{"formula": "Au2CuSn3", "sg": "R-3c", "case": "In substituting for Au, 12.5% In", "xc": "DFT-PBE", "DOS near E_F (about ±0.4 eV) [states/eV per atom]": 0.358}
{"formula": "ordered Sn0.5Ge0.3Si0.2", "sg": "R3m", "case": "Al substituting for Sn (next to 3 Ge and 1 Sn), 20% Al", "xc": "DFT-PBEsol", "remark": "doubtful", "DOS near E_F (about ±0.4 eV) [states/eV per atom]": 0.228}
{"formula": "LaAu", "sg": "Cmcm", "case": "neutral H in an interstitial position, under -0.5% of biaxial strain in the (001) plane, 24-atom cell", "xc": "DFT-r2SCAN", "DOS near E_F (about ±0.4 eV) [states/eV per atom]": 0.712}
{"formula": "Ti2GaAs3", "sg": "P-6m2", "xc": "DFT-PBE", "DOS near E_F (about ±0.4 eV) [states/eV per atom]": 0.492}
{"formula": "ordered Hf0.25Zr0.25Ti0.5N", "sg": "P-1", "xc": "DFT (LDA)", "DOS near E_F (about ±0.4 eV) [states/eV per atom]": 0.394}
{"formula": "Ta3Nb3PN5", "sg": "C2", "xc": "revTPSS", "DOS near E_F (about ±0.4 eV) [states/eV per atom]": 0.092}
{"formula": "HfZrSi2", "sg": "P21/c", "xc": "DFT-PBE", "DOS near E_F (about ±0.4 eV) [states/eV per atom]": 0.288}
{"formula": "face-centered cubic Ru", "xc": "DFT-r2SCAN", "DOS near E_F (about ±0.4 eV) [states/eV per atom]": 1.034}
{"formula": "NbMoN2", "sg": "P-6m2", "case": "C substituting for N (next to 3 Mo and 3 Nb), 6.25% C", "xc": "DFT-r2SCAN", "DOS near E_F (about ±0.4 eV) [states/eV per atom]": 0.362}
{"formula": "MgAl", "sg": "P2/m", "case": "Li substituting for Mg (13-fold site), 16.7% Li", "xc": "DFT-PBEsol", "DOS near E_F (about ±0.4 eV) [states/eV per atom]": 0.403}
{"formula": "K2CuTiS4", "sg": "P-6m2", "case": "Se substituting for S (next to 3 Cu), 1 in 16", "xc": "PW91", "remark": "doubtful: the run may have ended in a false, metastable or unconverged electronic or spin state", "DOS near E_F (about ±0.4 eV) [states/eV per atom]": 0.533, "total magnetic moment per cell [μB]": 0.000, "maximum spin magnetic moment on a single atom [μB]": 0.000}
{"formula": "Cu2Sb-type MnAlGe", "sg": "P4/nmm", "xc": "DFT-PBEsol", "DOS near E_F (about ±0.4 eV) [states/eV per atom]": 0.584, "spin polarization ratio near the Fermi energy [%]": -34.82, "maximum spin magnetic moment on a single atom [μB]": 1.821, "experiment": "ordered moment 1.4 μB (powder, for Mn, neutron diffraction)"}
{"formula": "ordered TaMoS2.5Te1.5", "sg": "Cm", "case": "In substituting for Mo (12-fold site), 12.5% In", "xc": "DFT (LDA)", "remark": "doubtful: the average over energy may be far from the value at the Fermi level itself, and can even change the other way", "DOS near E_F (about ±0.4 eV) [states/eV per atom]": 0.417}
{"formula": "CoAgAs4", "sg": "R-3m", "xc": "DFT-r2SCAN", "DOS near E_F (about ±0.4 eV) [states/eV per atom]": 0.448}
{"formula": "MnFe3", "sg": "P4/mmm", "xc": "DFT-PBE", "DOS near E_F (about ±0.4 eV) [states/eV per atom]": 1.153, "spin polarization ratio near the Fermi energy [%]": 46.42, "maximum spin magnetic moment on a single atom [μB]": 2.083}
{"formula": "TaSiC2", "sg": "P63mc", "xc": "DFT-PBE", "DOS near E_F (about ±0.4 eV) [states/eV per atom]": 0.356}